Sn2CuCo in P-3m1 was studied in MS2, where its density of states within about 0.2 eV of the Fermi energy equals 0.564 states/eV per atom and its mean magnitude of the group velocity on the Fermi surface equals 6.147 10⁵ m/s.
Within r2SCAN, Zr5Te2Se2 in C2/m is found to have a density of states within about 0.2 eV of the Fermi energy of 0.542 states/eV per atom.
Within r2SCAN, Nb2TaC3 in Immm (lattice parameters set to TaNb2N3 values) is found to have a density of states within about 0.2 eV of the Fermi energy of 0.303 states/eV per atom.
SnHfSe2Te2 in Pm was studied in r2SCAN+rVV10, where its density of states within about 0.2 eV of the Fermi energy equals 0.180 states/eV per atom.
cobalt aluminide in P213 ((111) biaxial strain, ε = +3.6%) was studied in PBE, where its density of states within about 0.2 eV of the Fermi energy equals 0.874 states/eV per atom.
2H-barium cobaltite in P63/mmc was studied in r2SCAN, where its density of states within about 0.2 eV of the Fermi energy equals 0.435 states/eV per atom, its degree of spin polarisation around E_F equals -100 % and its maximum site-projected spin moment equals 0.819 μ_B. As measured, it has an ordered moment of 0.53 μB (for Co, by neutron diffraction, on a powder).
Within MS2, NbRuHfN3 in Imm2 (pressurized to 16 GPa) is found to have a density of states within about 0.2 eV of the Fermi energy of 0.279 states/eV per atom.
Within AM05, L12 Pt3Ni is found to have a density of states within about 0.2 eV of the Fermi energy of 1.586 states/eV per atom, a degree of spin polarisation around E_F of -43.49 %, a G_H of 103.2 GPa, a Young's modulus E in the Hill approximation of 274.9 GPa, a single-crystal elastic constant C11 of 373.3 GPa and a single-crystal elastic constant C12 of 223.5 GPa.
Within PBE, NiSi2 in Fm-3m (-2.4% biaxial strain in the (110) plane) is found to have a density of states within about 0.2 eV of the Fermi energy of 0.301 states/eV per atom, a mean magnitude of the group velocity on the Fermi surface of 6.532 10⁵ m/s, an elastic strain energy of 11.11 meV/atom and an average of the two in-plane principal stresses (tension taken as positive) of -5.683 GPa.
Within PBEsol, PtFe2Ru in P4/mmm (remark: not the ground state) is found to have a density of states within about 0.2 eV of the Fermi energy of 1.491 states/eV per atom, a mean magnitude of the group velocity on the Fermi surface of 2.161 10⁵ m/s, a degree of spin polarisation around E_F of -31.38 % and a maximum site-projected spin moment of 2.492 μ_B.
Within PBE, CoRuMn2 in Pmmm is found to have a density of states within about 0.2 eV of the Fermi energy of 1.566 states/eV per atom, a mean magnitude of the group velocity on the Fermi surface of 2.527 10⁵ m/s, a degree of spin polarisation around E_F of 15.83 % and a maximum site-projected spin moment of 2.141 μ_B.
Within LDA, Ga2NP in P-3m1 is found to have a density of states within about 0.2 eV of the Fermi energy of 0.313 states/eV per atom and a mean magnitude of the group velocity on the Fermi surface of 9.465 10⁵ m/s.
Within LDA, Mo2W3Ta in Amm2 (under +6.75% shear between [100] and [001]) is found to have a density of states within about 0.2 eV of the Fermi energy of 0.464 states/eV per atom.
BaCaHg2O4 in P4/mmm was studied in PBE, where its density of states within about 0.2 eV of the Fermi energy equals 0.140 states/eV per atom.
ReWTe4 in P-6m2 (pressurized to 4 GPa) was studied in PBE, where its density of states within about 0.2 eV of the Fermi energy equals 0.640 states/eV per atom.
Within LDA, bcc iron in Im-3m is found to have a density of states within about 0.2 eV of the Fermi energy of 0.961 states/eV per atom, a mean magnitude of the group velocity on the Fermi surface of 4.215 10⁵ m/s, a degree of spin polarisation around E_F of 41.43 % and a maximum site-projected spin moment of 2.075 μ_B. In experiments on it, the ordered moment is 2.22 μB (bcc, for Fe, polarised neutron diffraction).
ReWS4 in P-6m2 (pressurized to 1 GPa) was studied in r2SCAN+rVV10, where its density of states within about 0.2 eV of the Fermi energy equals 0.365 states/eV per atom, its degree of spin polarisation around E_F equals 66.10 % and its maximum site-projected spin moment equals 0.560 μ_B.
Ni5PdFeMn in P4/mmm was studied in PBE, where its density of states within about 0.2 eV of the Fermi energy equals 0.690 states/eV per atom, its degree of spin polarisation around E_F equals -45.54 % and its maximum site-projected spin moment equals 3.437 μ_B.
Within PBE, InAuPdPt in Pmm2 ((001) biaxial strain, ε = -1%) is found to have a density of states within about 0.2 eV of the Fermi energy of 0.281 states/eV per atom, a mean magnitude of the group velocity on the Fermi surface of 8.480 10⁵ m/s, an elastic strain energy of 2.101 meV/atom and an average of the two in-plane principal stresses (tension taken as positive) of -1.970 GPa.
Within PBEsol, MoTa2 in Fmmm is found to have a density of states within about 0.2 eV of the Fermi energy of 0.862 states/eV per atom, a mean magnitude of the group velocity on the Fermi surface of 5.871 10⁵ m/s, a G_H of 72.14 GPa, a Young's modulus E in the Hill approximation of 195.8 GPa, a direction-averaged ω_p of 7.908 eV and a ρ_0λ averaged over transport directions of 5.642 10⁻¹⁶ Ω m².
Within PBE, AlFeLa2O6 in P4/mmm is found to have a density of states within about 0.2 eV of the Fermi energy of 0.261 states/eV per atom, a degree of spin polarisation around E_F of -57.66 % and a maximum site-projected spin moment of 2.204 μ_B.
Al2CuIr in Cmme ((010) biaxial strain, ε = -1.2%) was studied in PBE, where its density of states within about 0.2 eV of the Fermi energy equals 0.073 states/eV per atom.
hafnium indium carbide MAX phase ((0001) biaxial strain, ε = +4.5%) was studied in PBE, where its density of states within about 0.2 eV of the Fermi energy equals 0.263 states/eV per atom and its average of the two in-plane principal stresses (tension taken as positive) equals 11.81 GPa.
Within r2SCAN, Ni6CoMn in Pmm2 (under uniaxial strain of +2% in the [010] direction) is found to have a density of states within about 0.2 eV of the Fermi energy of 0.886 states/eV per atom, a degree of spin polarisation around E_F of -70.82 % and a maximum site-projected spin moment of 3.558 μ_B.